rhombohedral sodium chromite [R$\bar{3}$m, No. 166]; DFT (PBE); formation energy from the elements: -1.6 eV per atom; vs measured: NaCrO2 (hexagonal, R-3m): formation enthalpy = -876.5 kJ/mol (298 K)
hexagonal MoReS$_4$ [P$\bar{6}$m2, No. 187]; DFT (PBEsol) (remark: doubtful: it includes the strain energy of another functional's geometry); formation energy from the elements: -0.7 eV per atom
rhombohedral CoGaAl$_2$O$_6$ [R3, No. 146]; PBE+U; formation energy from the elements: -2.6 eV per atom
trigonal Zn$_3$S$_2$Te [P3m1, No. 156]; DFT (LDA); formation energy from the elements: -0.7 eV per atom
rhombohedral Zn$_2$WGeO$_6$ [R3, No. 146]; DFT (PBE); formation energy from the elements: -1.6 eV per atom
orthorhombic NiCo$_3$Si$_8$ [Cmmm, No. 65]; DFT (PBE); formation energy from the elements: -0.5 eV per atom
rhombohedral ordered In$_{0.8}$Ga$_{0.2}$As$_{0.2}$Sb$_{0.8}$ [R3m, No. 160]; TPSS (remark: doubtful: it includes the strain energy of another functional's geometry); formation energy from the elements: -0.1 eV per atom
orthorhombic TiMoCo$_2$Si$_2$ [Pmc2$_1$, No. 26]; DFT (r2SCAN) (remark: doubtful: it includes the strain energy of another functional's geometry); formation energy from the elements: -0.6 eV per atom
monoclinic MgSnO$_2$ [P2$_1$/m, No. 11]; PBE+D3(BJ); formation energy from the elements: -1.9 eV per atom
zinc-blende silicon carbide; PET-OMAD-S (machine-learned potential); formation energy from the elements: -0.3 eV per atom; vs measured: formation enthalpy = -65.3 kJ/mol (cubic, beta, 298.15 K)
β-silicon nitride [P6$_3$/m, No. 176]; DFT (r2SCAN) (remark: doubtful: it includes the strain energy of another functional's geometry); formation energy from the elements: -1.2 eV per atom; vs measured: formation enthalpy = -828 kJ/mol, or -1.226 eV/atom (powder, 298.15 K, fluorine combustion calorimetry)
hexagonal ordered CuTe$_{0.5}$Se$_{0.5}$ [P$\bar{6}$m2, No. 187]; DFT (PBEsol); formation energy from the elements: 0.0 eV per atom